First-principles data

PBEsol run on wurtzite CdS [P63mc] finished: computed bandgap energy = 1.09 eV; vs experiment: band gap 2.4 eV (greenockite)
PBEsol run on Cu2InScO4 [P-3m1, No. 164] finished: computed bandgap energy = 0.76 eV
PBEsol run on Te2GeO6 [P21/c, No. 14], uniaxial strain ε = +1% along [001] finished: computed bandgap energy = 3.63 eV
LDA run on Cd7ZnS8 [P3m1, No. 156] finished: computed bandgap energy = 0.96 eV
HSE06+D3(BJ) run on S [P3121, No. 152] finished: computed bandgap energy = 2.83 eV; vs experiment: S (orthorhombic, Fddd): band gap 2.6 eV
HSE06 run on YbMg2Bi2 [P-3m1, No. 164], (0001)-plane biaxial strain: -2.4% (remark: 4f levels left out) finished: computed bandgap energy = 1.08 eV; vs experiment: unstrained YbMg2Bi2 (P-3m1): band gap 0.2 eV (powder, thermal gap from Arrhenius fit of intrinsic resistivity)
PBEsol run on Mg2Cd3Zn3O8 [P3m1, No. 156], (11-20)-plane biaxial strain: +2.4% finished: computed bandgap energy = 0.20 eV
AM05 run on AgNaS [Pnma, No. 62], with the lattice vectors of AgCuS finished: computed bandgap energy = 0.00 eV
optB88-vdW run on Ta4BC [I422] finished: computed bandgap energy = 0.00 eV
PBE+D3(BJ) run on VSSe [P-6m2, No. 187], (0001)-plane biaxial strain: +1% finished: computed bandgap energy = 0.00 eV
PBE run on InGaAl2O6 [Cm], +4.5% biaxial strain in the (010) plane finished: computed bandgap energy = 2.22 eV
PBEsol run on rocksalt NaBr, (001)-plane biaxial strain: +3% finished: computed bandgap energy = 3.91 eV; vs experiment: unstrained NaBr (rock-salt, Fm-3m): band gap 7.5 eV (approximate)
revTPSS run on HfNBr, two-dimensional (2D) nanosheet, biaxial in-plane strain ε = +1% finished: computed bandgap energy = 2.04 eV
PBE+D3(BJ) run on defect chalcopyrite HgGa2Se4 finished: computed bandgap energy = 0.99 eV; vs experiment: band gap 1.95 eV
HSEsol run on InGaN2 [P3m1, No. 156], pressurized to 6 GPa finished: computed bandgap energy = 1.40 eV; vs experiment: In0.5Ga0.5N (alloy, wurtzite, P63mc): band gap 1.75 eV (film, 295 K, optical absorption)
optB88-vdW run on TiTeSe [P3m1] finished: computed bandgap energy = 0.00 eV
LDA run on Ga5AlN6 [Cm], +2.4% biaxial strain in the (010) plane finished: computed bandgap energy = 1.81 eV
PBEsol run on K3CrF7 [P4/mbm, No. 127], FM finished: computed bandgap energy = 0.00 eV
LDA run on Ti5Nb2N7 [C2/m, No. 12], C2/m configuration, 33% heteroatomic pairs finished: computed bandgap energy = 0.00 eV
PBE0@PBE run on rocksalt NaF [Fm-3m, No. 225], under +1.5% shear between [001] and [110] finished: computed bandgap energy = 8.93 eV; vs experiment: unstrained NaF (NaCl structure, Fm-3m): band gap 11.6 eV
LDA run on stishovite (SiO2) [P42/mnm, No. 136], under +2.25% shear between [110] and [001] finished: computed bandgap energy = 5.37 eV; vs experiment: unstrained SiO2 (P42/mnm): optical gap 8.75 eV (single crystal, 290 K, optical absorption threshold)
B3LYP run on ScAlN2 [P4/mmm], +2% uniaxial strain along [100], other dimensions held finished: computed bandgap energy = 2.25 eV
PBEsol+SOC run on Ga6P5As [P-4m2, No. 115], uniaxial strain ε = +1% along [100] finished: computed bandgap energy = 1.24 eV
LDA run on WTi3Si4 [Pmm2, No. 25], pressurized to 2 GPa finished: computed bandgap energy = 0.00 eV
PBEsol0 run on Mg2SnGeO6 [R3, No. 146] finished: computed bandgap energy = 4.94 eV
HSE06@PBE run on MgO2 [R-3m, No. 166] finished: computed bandgap energy = 4.48 eV; vs experiment: MgO2 (Pa-3): optical gap 4.41 eV (nanostructure, UV-Vis absorption)
HSE06@PBE run on cotunnite (PbCl2), uniaxial strain ε = -0.8% along [100] finished: computed bandgap energy = 4.74 eV; vs experiment: unstrained PbCl2 (orthorhombic, Pnma): band gap 4.88 eV (298 K)
PBE0@PBE run on Na4SSe [P4/mmm, No. 123], (001)-plane biaxial strain: -1% finished: computed bandgap energy = 3.91 eV
PBE run on Mg3SeTe2 [P3m1, No. 156], (0001)-plane biaxial strain: -1% finished: computed bandgap energy = 1.89 eV
PBE run on ZrHfO4 [Cmmm, No. 65] finished: computed bandgap energy = 3.70 eV
HSE06@PBE run on cubic SrSnO3 finished: computed bandgap energy = 2.69 eV; vs experiment: SrSnO3 (Pnma): optical gap 3.88 eV (298 K, direct allowed, undoped sample, UV-visible absorption)
PBEsol run on In3GaPSb3 [Amm2, No. 38] finished: computed bandgap energy = 0.00 eV